Calculated properties

Within PBEsol, the junction in Si obtained by diffusing P from a 45 nm surface layer at 1×10²¹ cm⁻³ into a substrate with 1×10¹⁸ cm⁻³ B for 0.0027 s at 1250 °C with 0.48 times as many interstitials is found to have a junction shift due to drive-in of 5.36 nm, a sheet resistance R_sq of 103 Ω/sq, a doping abruptness at the junction of 0.618 nm/decade and an active surface dopant concentration N_s of 42.6 10¹⁹ cm⁻³.

Within r2SCAN, the orthorhombic KNiAs (001) surface in Pnma, orthorhombic is found to have a surface formation energy of 0.25 J m⁻².

Within PBE, the cubic WIr₃ (111) surface in Pm-3m, cubic is found to have a surface formation energy of 2.28 J m⁻².

Within r²SCAN+rVV10, the orthorhombic NiBi₃ (102) surface in Pnma, orthorhombic (NM calculation) is found to have a surface formation energy of 0.36 J m⁻².

the orthorhombic SrAuIn (210) surface in Pnma, orthorhombic was studied in r²SCAN+rVV10, where its E_vac − E_F equals 3.18 eV.

cubic TlSbO₃ in Fd-3m, cubic was studied in r²SCAN+rVV10, where its ρ_calc equals 8.41 g/cc, its energy above the lowest-energy combination of other phases equals 49 meV/atom and its cohesive energy of the solid equals 4.12 eV atom⁻¹.

the cubic RaPtSi (100) surface in P2₁3, cubic was studied in r2SCAN, where its E_vac − E_F equals 2.72 eV.

Within r2SCAN, rhombohedral Ca₂CuO₂Cl in R-3m, rhombohedral is found to have a total magnetic moment per atom of 0.00 μB per atom.

Within r²SCAN+rVV10, monoclinic CsSiBr₃ in P2₁/m, monoclinic is found to have a ΔE_f of -1.13 eV atom⁻¹.

WP2 in Pnma was studied in a learned potential, on a structure that the potential relaxed and DFT didn't, where its volume of the MLFF-optimized structure without DFT optimization equals 14.98 Å³ per atom, its formation energy from a machine-learning potential on its own relaxed structure without DFT relaxation equals -0.334 eV atom⁻¹ and its MLIP energy above competing phases (MLIP-relaxed structure, no DFT relaxation) equals 84 meV/atom. When WP2 (Cmc21) is measured, the volume is 14.64 Å³/atom (diffraction).

trigonal KAlMo₂O₈ in P-3m1, trigonal was studied in PBE0, where its calculated electronic band gap equals 6.37 eV.

the cubic La₂MgIr (311) surface in Fm-3m, cubic (alternate slab termination) was studied in PBE (remark: perhaps lowered by a distortion), where its surface formation energy equals 0.54 J m⁻².